Zr2TiAg in P4/mmm, on the lattice of Zr2TiCu
functional: PBEsol
remark: without LO-TO splitting
highest phonon wavenumber at q = 0 (without LO–TO splitting): 286 1/cm

Cu2SiS3 in Imm2, -0.75% biaxial strain in the (010) plane
functional: r²SCAN
ΔE vs. the undeformed cell: 1.017 meV per atom
average in-plane stress (σ_xx + σ_yy)/2 (tensile > 0): -1.256 GPa

Au3Al2 in I4/mmm
functional: PBEsol
ρ × λ parallel to the c axis: 26.77 10⁻¹⁶ Ω m²

GaY4N5 in Imm2
functional: PET-OMat-S+D3(BJ) (machine-learned potential)
G_VRH: 31.99 GPa
Hill Young's modulus E_H: 87.89 GPa
Poisson's ratio from the Hill-averaged bulk and shear moduli: 0.374
longitudinal sound velocity v_l (polycrystalline): 5.653 km/s
polycrystalline transverse sound velocity: 2.540 km/s
Debye temperature (elastic): 334.4 K

HgB2C8N8 in P-3m1, +3% biaxial strain in the (0001) plane, other dimensions held
functional: PET-MAD-S 1.6+D3(BJ) (machine-learned potential)
lowest q = 0 optical phonon frequency ν_opt (minus sign if imaginary): 59.00 1/cm

Ba2NF in R-3m, at 8 GPa
functional: evGW0@r²SCAN
theoretical energy band gap: 1.63 eV

WZrGe2 in P-6m2
functional: PET-OMAD-S (machine-learned potential)
remark: doubtful: it relaxed to a cell whose proportions differ from the given one's by over 8%
lowest q = 0 optical phonon frequency ν_opt (minus sign if imaginary): 142.1 1/cm

Ag4Al3 in Immm, +1% biaxial strain in the (001) plane
functional: r²SCAN
volume per atom: 16.5 Å³/atom

CdPbS2 in P4/mmm
functional: PBEsol
lowest q = 0 optical phonon frequency ν_opt (minus sign if imaginary): 35.92 1/cm

AgGa3As2Se2 in P-4m2, +2.4% biaxial strain in the (110) plane, other dimensions held
functional: LDA
ΔE vs. the undeformed cell: 11.92 meV per atom
average in-plane stress (σ_xx + σ_yy)/2 (tensile > 0): 3.277 GPa

chalcopyrite CuGaSe2 in I-42d, +1.6% uniaxial strain along [100]
functional: LDA
ΔE vs. the undeformed cell: 0.975 meV per atom
tension-positive uniaxial stress: 0.940 GPa

YNi2P2 in P-3m1, on the lattice of ScNi2P2
functional: r²SCAN
ρ × λ parallel to the c axis: 11.69 10⁻¹⁶ Ω m²

TaNb2N5 in Cmc2_1
functional: r²SCAN
formation energy from the elements: -1.19 eV per atom

Ti3Pt in Pm-3n, +2% biaxial strain in the (111) plane, other dimensions held
functional: MS-B86bl
density of states within about 0.2 eV of the Fermi energy: 1.272 states/eV per atom
ΔE vs. the undeformed cell: 12.49 meV per atom
average in-plane stress (σ_xx + σ_yy)/2 (tensile > 0): 6.767 GPa

Ag2CdSiSe4 in I-42m
functional: rMS-RPBEl
volume per atom: 26.3 Å³/atom

ordered Cd0.25Hg0.5Zn0.25Te0.75S0.25 in Cm
functional: rev-vdW-DF2
formation energy from the elements: -0.28 eV per atom

Zn3S2Te in I-4m2, +3.6% biaxial strain in the (001) plane, other dimensions held
functional: HSE06
theoretical energy band gap: 1.97 eV

SrMg2PtGe in I4mm
functional: PET-OMat-S (machine-learned potential)
B_0: 56 GPa

AgLa2 in P4/mmm
functional: r²SCAN+D3(BJ)
density of states within about 0.2 eV of the Fermi energy: 1.271 states/eV per atom

Ir3Ga2Al in P4/mmm, -0.75% biaxial strain in the (001) plane
functional: SevenNet-0 (machine-learned potential)
lowest q = 0 optical phonon frequency ν_opt (minus sign if imaginary): 41.40 1/cm

SrAg2SiTe4 in I222
functional: optB88-vdW
formation energy from the elements: -0.50 eV per atom

YPdCu2 in Fm-3m
functional: PET-OMAD-S (machine-learned potential)
frequency of the highest optical mode at Γ in the computed cell: 198.4 1/cm

Rb2ZrF6 in Fm-3m
functional: HSE06
formation energy from the elements: -3.52 eV per atom

pseudocubic Si3P4 in P-43m
functional: PBEsol
B_0: 74 GPa

Cs2PoI6 in I4/m
functional: r²SCAN
remark: without LO-TO splitting
highest phonon wavenumber at q = 0 (without LO–TO splitting): 137 1/cm

PbSi3CGe3 in Pmm2
functional: PET-MAD-S 1.6 (machine-learned potential)
formation energy from the elements: 0.27 eV per atom

InGeSb in P3m1
functional: PBEsol
density of states within about 0.4 eV of the Fermi energy: 0.359 states/eV per atom
frequency of the highest optical mode at Γ in the computed cell: 165.2 1/cm

Lu6CoO12 in R-3
functional: SevenNet-l3i5 (machine-learned potential)
lowest q = 0 optical phonon frequency ν_opt (minus sign if imaginary): -99.83 1/cm

BaCrF6 in R-3m
functional: WC
volume per atom: 13.8 Å³/atom
experiment: volume = 13.83 Å³/atom (diffraction)

HfTeSe in C2/m, -1.5% biaxial strain in the (100) plane
functional: r²SCAN+D3(BJ)
length of lattice vector a: 14.54 Å
length of lattice vector b: 3.813 Å
lattice constant c: 6.581 Å
density ρ: 7.711 g/cm3
average nearest-neighbour interatomic distance: 2.724 Å
minimum first-shell distance around Te: 2.876 Å

MgPb4Se3S2 in Immm
functional: PBEsol
Se–neighbour distance averaged over the 6 closest atoms: 2.991 Å

CdFeSn in P4/nmm
functional: r²SCAN+rVV10
formation energy from the elements: 0.21 eV per atom